Calculated properties

Task: estimate the PET-MAD-S 1.6+D3(BJ) (machine-learned potential) result for TaP (space group I4$_1$md, no. 109).
Answer: bulk modulus 181 GPa
As measured, it has a bulk modulus of 225 GPa (synchrotron XRD in a diamond anvil cell).

Task: estimate the GLLB-SC result for trigonal SbI$_3$.
Answer: hole mass (harmonic mean over directions) 3.327 m_e

Task: estimate the SCAN result for WMoSe$_3$Te (space group P3m1, no. 156) (remark: doubtful: it includes the strain energy of another functional's geometry).
Answer: formation energy -0.4 eV per atom

Task: estimate the optB88-vdW result for HfSn3O8 (space group I-42m) (at 5 GPa).
Answer: calculated smallest direct gap 2.197 eV

Task: estimate the PET-OMat-S+D3(BJ) (machine-learned potential) result for Al$_2$NP (space group R3m, no. 160).
Answer: volume 15 Å³ per atom

Q: What does PBE give for Hg$_2$PF (space group R3m, no. 160)?
A: The density of states within about 0.2 eV of the Fermi level is 0.214 states/eV per atom and the mean Fermi velocity is 4.798 10⁵ m/s.

Task: estimate the PBE+U result for MnPdP$_2$O$_7$ (space group C2/c, no. 15).
Answer: formation energy -2.3 eV per atom

Task: estimate the PET-OMat-S (machine-learned potential) result for NiAs-type NiTe (space group P63/mmc).
Answer: volume 18 Å³ per atom
Experimentally, NiTe (P63/mmc) has a volume of 18.45 Å³/atom (diffraction).

Task: estimate the LDA result for ZB GaAs.
Answer: shear modulus (Hill average) 45.78 GPa, Young's modulus (Hill average) 114.0 GPa, elastic constant C11 116.9 GPa, elastic constant C12 53.61 GPa and elastic constant C44 58.61 GPa
In experiments on it, the shear modulus is 46.6 GPa, the Young's modulus is 116 GPa, the C11 is 118.1 GPa, the C12 is 53.8 GPa (zinc blende, 300 K) and the C44 is 59.4 GPa (at room temperature, on a single crystal).

Task: estimate the LAK result for In$_2$Al$_2$N$_3$As (space group Cm, no. 8) (+2.4% uniaxial strain along [010], other dimensions held) (remark: doubtful: the gap is so narrow that the bands may be crossed or inverted).
Answer: calculated smallest direct gap 0.016 eV

Q: What does PBE0 give for InAs (space group Pa-3) (remark: doubtful: the k-mesh, or the interpolation on it, may be too coarse)?
A: The calculated band gap is 0.7 eV.
Experimentally, InAs (F-43m) has a band gap of 0.35 eV (bulk).

Task: estimate the r²SCAN result for WMo (space group Ama2) (+0.8% biaxial strain in the (010) plane).
Answer: volume 16 Å³ per atom

Task: estimate the r²SCAN+rVV10 result for W$_4$SeS$_7$ (space group Cm, no. 8) (-3% biaxial strain in the (100) plane).
Answer: hole mass (harmonic mean over directions) 0.830 m_e

Q: What does MACE-MPA-0 (machine-learned potential) give for TiMoSi$_4$ (space group P2/c, no. 13)?
A: The formation energy is -0.5 eV per atom.

Task: estimate the HSE06@PBE result for Zn2SeTe (space group P3m1) (+3% uniaxial strain along [0001]).
Answer: calculated smallest direct gap 1.082 eV
Experimentally, unstrained ZnSe0.5Te0.5 (alloy, F-43m) has a band gap of 2.12 eV.

Q: What does PBEsol give for NiAuGe$_2$ (space group Pmn2$_1$, no. 31)?
A: The calculated band gap is 0.0 eV.

Task: estimate the PBE+D3(BJ) result for Mo$_2$SeTe$_3$ (space group P3m1, no. 156) (-2.25% biaxial strain in the (0001) plane) (remark: doubtful).
Answer: energy relative to the unstrained cell 13.44 meV/atom

Task: estimate the PBEsol result for AgCu2In (space group F-43m).
Answer: density 9.592 g/cm³, mean distance to the nearest neighbour 2.699 Å, lattice constant a 6.234 Å and mean distance from the In site to its 8 nearest neighbours 2.699 Å

Q: What does PET-OMat-S (machine-learned potential) give for Cd3HgS2Se2 (space group Pmm2)?
A: The volume is 28 Å³ per atom.

Q: What does PBE give for Zn$_4$TeSe$_3$ (space group P-43m, no. 215)?
A: The lattice constant a is 5.851 Å, the density is 5.189 g/cm³, the mean distance to the nearest neighbour is 2.520 Å, the shortest distance from Te to its first shell of neighbours is 2.620 Å and the longest distance from Te to its first shell of neighbours is 2.620 Å.

Q: What does PBEsol give for WC (space group P6$_3$mc, no. 186)?
A: The density of states within about 0.2 eV of the Fermi level is 0.237 states/eV per atom and the mean Fermi velocity is 3.657 10⁵ m/s.

Task: estimate the r²SCAN result for CrGeO$_3$ (space group R-3, no. 148).
Answer: volume 13 Å³ per atom

Q: What does r²SCAN+rVV10 give for Ga$_2$SeTe$_2$ (space group R-3m, no. 166)?
A: The density of states within about 0.2 eV of the Fermi level is 0.322 states/eV per atom.

Task: estimate the PET-OMAD-S (machine-learned potential) result for SnCO4 (space group I-4) (-2.4% biaxial strain in the (001) plane).
Answer: energy relative to the unstrained cell 1.635 meV/atom and mean in-plane stress, positive in tension -0.873 GPa